Q: What does RPBE give for the (111) face of Cu₃As in Pm3̄m, no. 221?
A: The RPBE ΔE_ads(*H) is -0.26 eV, the RPBE ΔE_ads(*O) is 1.07 eV and the RPBE adsorption energy of H relative to that of O is -1.32 eV.

Q: What does r²SCAN give for Li₅BiO₅ in C2/m, no. 12?
A: The atomic volume is 10.5 Å³ per atom.
When Li5BiO5 (Cm) is measured, the volume is 10.52 Å³/atom (diffraction).

Task: estimate the r²SCAN result for ScAlCO in R3̄m, no. 166.
Answer: mass density 3.58 g/cc, energy above the convex hull of competing phases 15 meV per atom and crystal binding energy relative to isolated atoms 6.43 eV/atom

Task: estimate the r²SCAN result for the (210) face of Th₃Ge₂ in P4/mbm, no. 127.
Answer: γ_surf 1.42 J/m2